{"compound": "rock-salt ZrC", "space_group": "Fm-3m", "system": "(001) surface, 18.7 Å film", "method": "DFT (PBE)", "work function φ [eV]": 4.1, "lab value": "ZrC (Fm-3m): work function 3.5 eV"}
{"compound": "TaWGe2Si2", "system": "(100) surface slab, ≈8-Å-thick layer, indices in the ordered crystal's lattice basis", "method": "PW91", "work function φ [eV]": 4.3}
{"compound": "cubic PtGa", "space_group": "P213", "system": "(0 0 1) surface plane, 7.5 Å thick", "method": "DFT (r2SCAN)", "work function φ [eV]": 4.7}
{"compound": "hexagonal close-packed zirconium", "system": "(10-10) surface plane, 11.0 Å thick", "method": "DFT (PBE)", "work function φ [eV]": 3.9, "lab value": "Zr (hcp, P63/mmc): work function 4.1 eV (298.15 K)"}
{"compound": "monoclinic HfZrN2", "space_group": "C2/m", "system": "(0 1 0) surface plane, 4.8 Å thick", "method": "DFT (PBE)", "work function φ [eV]": 3.5}
{"compound": "orthorhombic TaMo", "space_group": "Cmmm", "system": "(0 1 0) surface plane, 14.0 Å thick", "method": "DFT (PBE)", "work function φ [eV]": 4.6}
{"compound": "SnGeSb4Te8", "system": "Pb substituting for Sb (site 3 of 4) in a sheet, 25% Pb", "method": "SCAN", "remark": "doubtful", "work function φ [eV]": 4.9}
{"compound": "B20 PdAl", "system": "(0 0 1) surface plane, 9.8 Å thick", "method": "DFT (PBE)", "work function φ [eV]": 4.3}
{"compound": "CdI2-type cobalt dioxide", "system": "nanosheet, number of layers: 3", "method": "r²SCAN+D3(BJ)", "work function φ [eV]": 8.1}
{"compound": "GeAsSe", "system": "Ga substituting for Ge (site 2 of 2) in a sheet, 1 in 8", "method": "DFT-LDA", "work function φ [eV]": 5.8}
{"compound": "SbTaS4", "system": "nanosheet", "method": "DFT (PBEsol)", "work function φ [eV]": 5.5}
{"compound": "LiMoC2", "space_group": "R-3m", "system": "(11-20) surface, 4.6 Å film", "method": "DFT-LDA", "work function φ [eV]": 5.1}